First-principles data

| Crystal | Symmetry | System | Functional | Remark | ω_max(Γ) [1/cm] | observed |
|---|---|---|---|---|---|---|
| SrCo3Ga2 | P6/mmm | on the lattice of SrIr3Ga2 | DFT-PBEsol | without LO-TO splitting | 222 | - |
| CaMg5P4 | P-3m1 | - | DFT-PBEsol | without LO-TO splitting | 344 | - |
| NbZrTi2N4 | Pmm2 | - | SevenNet-l3i5 (machine-learned potential) | without LO-TO splitting | 706 | - |
| SnHg3STe3 | Pmm2 | - | DFT-r2SCAN | without LO-TO splitting | 262 | - |
| BaSrMgMoO6 | F-43m | - | DFT-PBEsol | without LO-TO splitting | 803 | - |
| HfZrCN | Pmm2 | - | PET-OMat-S (machine-learned potential) | without LO-TO splitting | 646 | - |
| TiMnMo | Imma | - | DFT-r2SCAN | doubtful; without LO-TO splitting | 371 | - |
| pyrite-type magnesium fluoride | - | - | PET-OMAD-S (machine-learned potential) | without LO-TO splitting | 452 | MgF2 (rutile, P42/mnm): highest zone-centre phonon = 511.2 cm⁻¹ (single crystal, 300 K, Raman spectroscopy) |
| Bi2SeS | R3m | - | DFT-PBEsol | without LO-TO splitting | 161 | - |
| MgCu2SnOSe3 | Cm | - | MACE-MPA-0 (machine-learned potential) | without LO-TO splitting | 464 | - |
| TiZn5 | Cmmm | - | DFT-PBEsol | without LO-TO splitting | 271 | - |
| CuAgZn2 | Fm-3m | - | DFT-PBEsol | without LO-TO splitting | 183 | - |